Simulation summary

With DFT (PBEsol), we obtain for Fe$_9$PtPdNi (Amm2) (biaxial ε$_∥$ = -3%, (100) plane) a cell parameter a of 3.804 Å, a b-axis length of 4.969 Å, a lattice constant c of 14.91 Å, a density ρ of 10.16 g/cm3, a mean nearest-neighbor separation of 2.425 Å and a shortest Fe–neighbor distance in the first coordination shell of 2.377 Å.
Calculations on BaSrHfSnO6 (Pmmm) with DFT (PBEsol) yield a formation energy from the elements of -2.86 eV atom⁻¹.
With DFT (PBEsol), we obtain for NaCdHBr2 (Pmmm) (on the lattice of NaZnHBr2) a hole effective mass (harmonic mean over directions) of 0.716 m_e.
Calculations on HfGeSi$_2$O$_8$ (P3m1) with DFT (PBEsol) yield an effective mass of electrons of 0.67 m_e.
Calculations on FeCoB$_2$ (P2$_1$/m) (biaxial ε$_∥$ = -1.2%, (010) plane) with PET-OMat-S (machine-learned potential) yield a cell volume per atom of 7.8 Å³/atom.
With CHGNet 0.3.0 (machine-learned potential), we obtain for Ta$_4$MoWCo$_2$ (P4/mmm) (biaxial ε$_∥$ = +0.75%, (110) plane) a cell volume per atom of 16.0 Å³/atom.
With rev-vdW-DF2, we obtain for Sn2SbS2I3 (Cmcm) (+2% biaxial strain in the (010) plane) a cell parameter a of 4.365 Å, a b-axis length of 13.84 Å, a lattice constant c of 16.35 Å, a density ρ of 5.404 g/cm3, a mean nearest-neighbor separation of 2.915 Å and a shortest S–neighbor distance in the first coordination shell of 2.631 Å. Experiment gives Sn2SbS2I3 (Cmcm) a = 4.275 Å (single crystal, single-crystal X-ray diffraction, on the paper's own axes). Experiment gives unstrained Sn2SbS2I3 (orthorhombic, Cmcm) a density of 5.44 g/cm³ (X-ray density).
With DFT (r2SCAN), we obtain for ThAu$_2$Al$_2$ (P4/nmm) a minimum optical phonon frequency ω$_{min}$ at the Γ point (imaginary modes negative) of 60.23 cm^-1.
With DFT (PBE), we obtain for InAlPAs (R3m) a calculated VBM–CBM gap of 0.54 eV.
Calculations on Sn2SSe (P4/mmm) with DFT (PBE) yield a density ρ of 5.465 g/cm3, a mean nearest-neighbor separation of 2.980 Å, a cell parameter a of 4.214 Å, a lattice constant c of 5.962 Å and a mean distance between the tin site and the 6 closest atoms of 2.980 Å.
With rSCAN, we obtain for RhCo (R-3m) (remark: doubtful: it includes the strain energy of another functional's geometry) an energy per atom referenced to the P-6m2 structure of 24.00 meV atom⁻¹.
With PBE0@PBE, we obtain for InGa$_5$N$_6$ (Cm) a calculated direct band gap of 3.103 eV.